crystal	space group	system	functional	remark	result	experimental value
Cu2ZnGeSe4	I-4	electrons	HSE06 + spin-orbit coupling	-	Seebeck coefficient at 300 K (doping 1e+18 per cm³) -228 μV/K; Seebeck coefficient at 300 K (doping 1e+19 per cm³) -96 μV/K; Seebeck coefficient at 300 K (doping 1e+20 per cm³) -65 μV/K	-
diopside (CaMgSi2O6)	-	evaluated at temperature T = 600 K	r2SCAN	-	frequency below which heat is carried in 100 nm grains (50%) 132 cm-1; frequency below which heat is carried in 100 nm grains (90%) 499 cm-1	-
trigonal AuAsTeO6	P-31c	-	r2SCAN + spin-orbit coupling	The undoped crystal's own electrons and holes change the coefficient by 10 μV/K or more up to 10²¹ per cm³ at 300 K, up to 10²¹ at 600 K and up to 10²¹ at 900 K, and the second set's often at heavier doping and lower temperature too. Those values, of which some even have their sign reversed, hang on the overlap, and on giving electrons and holes the same relaxation time. r2SCAN can close a real gap	undoped Seebeck coefficient (300 K) 19 μV/K; undoped Seebeck coefficient (600 K) 8 μV/K; undoped Seebeck coefficient (900 K) -5 μV/K	-
Cu6SnWS8	F-43m	-	r2SCAN	-	vibrational free energy (50 K) 38 meV/atom; vibrational free energy (100 K) 34 meV/atom; vibrational free energy (200 K) 17 meV/atom; vibrational free energy (298 K) -11 meV/atom; vibrational free energy (600 K) -136 meV/atom; vibrational free energy (1000 K) -361 meV/atom	-
monoclinic LiTbP4O12	C2/c	-	r2SCAN	-	strongest infrared line 1035 cm-1; strongest infrared line's intensity 2811 km/mol; total infrared intensity 13330 km/mol; highest polar longitudinal frequency 1338 cm-1	-
monoclinic AgP2	P21/c	-	r2SCAN	-	strongest infrared line 434 cm-1; strongest infrared line's intensity 35.7 km/mol; total infrared intensity 133 km/mol; highest polar longitudinal frequency 452 cm-1	-
rhombohedral AlNb3(AsO4)6	R3	-	r2SCAN	-	largest Pockels coefficient 1.98 pm/V; largest n3r 12.0 pm/V; largest n3r over the permittivity along the field 0.98 pm/V	-
tetragonal Ba3InSe4Br	I4/mcm	evaluated at temperature T = 300 K	r2SCAN+rVV10	-	median free path (heat carriers) 3.0 nm; median speed (heat carriers) 1.4 km/s; median lifetime (heat carriers) 2.6 ps	-
rhombohedral MgNiO3	R-3	-	r2SCAN+U + spin-orbit coupling	-	undoped conductivity over relaxation time (900 K) 0.00021 ×10¹⁸ per Ω m s	-
NpO2(IO3)	Pna21	-	r2SCAN and HSE06	-	elastic constant (C44) 58.9 GPa; elastic constant (C55) 15.9 GPa; elastic constant (C66) 21.8 GPa	-
orthorhombic TbFe(CN)6·4H2O	Cmcm	-	r2SCAN+rVV10	without LO-TO splitting	highest zone-center phonon 3749 cm⁻¹	-
Ca2Ni6P5	I4/mmm	-	r2SCAN	-	phonon energy below which half of the resistivity at 77 K lies 16 meV	-
triclinic MgMo2O2(PO4)2	P1	-	r2SCAN+U and HSE06	signs depend on the cell's orientation	piezoelectric strain coefficient (d21) 0.5 pC/N; piezoelectric strain coefficient (d22) 3.8 pC/N; piezoelectric strain coefficient (d23) -1.6 pC/N; piezoelectric strain coefficient (d24) -0.4 pC/N; piezoelectric strain coefficient (d25) 2.0 pC/N; piezoelectric strain coefficient (d26) 1.6 pC/N	-
trigonal Ba3Hf2ZrO9	P-3m1	evaluated at temperature T = 600 K	r2SCAN	-	median free path (heat carriers) 2.9 nm; median speed (heat carriers) 3.0 km/s; median lifetime (heat carriers) 1.5 ps	-
monoclinic Ca2Bi2O2Se3	C2/m	-	HSE06 + spin-orbit coupling	-	undoped Seebeck coefficient with scattering by density of states (600 K) 693 μV/K; undoped Seebeck coefficient with scattering by density of states (900 K) 491 μV/K	-
monoclinic Bi3O4Cl	C2/c	mobile holes (h⁺)	HSE06 + spin-orbit coupling	-	Seebeck coefficient at 600 K (doping 1e+18 per cm³) 737 μV/K; Seebeck coefficient at 600 K (doping 1e+19 per cm³) 539 μV/K; Seebeck coefficient at 600 K (doping 1e+20 per cm³) 340 μV/K; Seebeck coefficient at 600 K (doping 1e+21 per cm³) 139 μV/K	-
LaCrO4	P21/c	-	r2SCAN+U	without LO-TO splitting	highest zone-center phonon 864 cm⁻¹	-
trigonal CdZnSeS	P3m1	-	r2SCAN	-	volume 24.0 Å³ per atom	-
RhSbS3	Pnma	at 600 K	r2SCAN	-	lattice thermal conductivity within one 100 nm grain (a) 0.88 W/(m K); lattice thermal conductivity within one 100 nm grain (b) 4.3 W/(m K); lattice thermal conductivity within one 100 nm grain (c) 0.76 W/(m K)	-
orthorhombic GeF2	P212121	-	r2SCAN	-	powder d 0.20 pm/V; largest d with pump and harmonic polarised alike 0.28 pm/V; Miller ratio 0.024 pm/V	-
Cu3VSe4	P-43m	-	r2SCAN	-	strongest infrared line 350 cm-1; strongest infrared line's intensity 168 km/mol; total infrared intensity 228 km/mol; highest polar longitudinal frequency 353 cm-1	-
orthorhombic Sr2ScAlO5	Ima2	-	r2SCAN	-	largest shear thickness coupling k2 3.5 %; largest clamped film e31f 0.77 C/m²; largest harvesting figure 2.9 GPa	-
CoGa3	P42/mnm	-	r2SCAN	-	zero point swelling 0.46 % of volume; volume at 300 K 15.44 Å³/atom; density at 300 K 7.21 g/cm³; static bulk modulus 111 GPa; bulk modulus at 0 K 109 GPa; bulk modulus at 300 K 106 GPa	volume = 15.64 Å³/atom (diffraction)
laitakarite (Bi4Se3)	R-3m	-	HSE06 + spin-orbit coupling	-	undoped Seebeck coefficient (300 K) -41 μV/K; undoped Seebeck coefficient (600 K) -70 μV/K; undoped Seebeck coefficient (900 K) -73 μV/K	-
cubic Pb2MgWO6	Fm-3m	-	r2SCAN	has imaginary modes; without LO-TO splitting	highest zone-center phonon 849 cm⁻¹	-
SrCaF4	I41/amd	at 300 K	r2SCAN	-	lattice thermal conductivity 4.8 W/(m K); isotopically pure lattice thermal conductivity 4.8 W/(m K); lattice thermal conductivity in 100 nm grains 3.7 W/(m K); lattice thermal diffusivity 1.9 mm²/s; isochoric heat capacity 2.50 MJ/(m³ K); heat capacity weighted anharmonic linewidth percent of frequency 3.0	SrCaF4 (alloy, Fm-3m): thermal conductivity = 3.38 W/(m K) (295 K)
monoclinic BaSiO3	C2/c	-	r2SCAN	-	percent change of axes for 1 percent of volume (a) 0.45; percent change of axes for 1 percent of volume (b) 0.42; percent change of axes for 1 percent of volume (c) 0.19	-
monoclinic CdP4	P21/c	-	r2SCAN + spin-orbit coupling	The undoped crystal's own electrons and holes change the coefficient by 10 μV/K or more up to 10¹⁹ per cm³ at 900 K, and the second set's often at heavier doping and lower temperature too. Those values hang on the gap, and on giving electrons and holes the same relaxation time. r2SCAN usually makes a gap too narrow. HSE06 gives these bands a gap of 1.03 eV	undoped conductivity over relaxation time (300 K) 1e-05 ×10¹⁸ per Ω m s; undoped conductivity over relaxation time (600 K) 0.012 ×10¹⁸ per Ω m s; undoped conductivity over relaxation time (900 K) 0.17 ×10¹⁸ per Ω m s	-
vacancy-ordered double perovskite Cs2SnCl6	-	-	r2SCAN+rVV10	-	mean phonon frequency (Cs) 57 cm-1; mean phonon frequency (Sn) 158 cm-1; mean phonon frequency (Cl) 166 cm-1	-
ZnVO3	Cmcm	-	r2SCAN+U	-	mean on site force constant (Zn) 160 N/m; mean on site force constant (V) 586 N/m; mean on site force constant (O) 237 N/m	-
chalcopyrite BeSiAs2	I-42d	-	r2SCAN	-	mean on site force constant (Be) 132 N/m; mean on site force constant (Si) 227 N/m; mean on site force constant (As) 198 N/m	-
CsCu2Sc3Te6	C2/m	holes	r2SCAN + spin-orbit coupling	The undoped crystal's own electrons and holes change the coefficient by 10 μV/K or more up to 10¹⁹ per cm³ at 300 K, up to 10¹⁹ at 600 K and up to 10²⁰ at 900 K, and the second set's often at heavier doping and lower temperature too. Those values hang on the gap, and on giving electrons and holes the same relaxation time. r2SCAN usually makes a gap too narrow. HSE06 gives these bands a gap of 0.47 eV	highest power factor over relaxation time (with a coefficient of at least 100 microvolt per K, 600 K) 6.3 ×10¹⁰ W/(m K² s); highest power factor over relaxation time (with a coefficient of at least 100 microvolt per K, 900 K) 9.9 ×10¹⁰ W/(m K² s)	-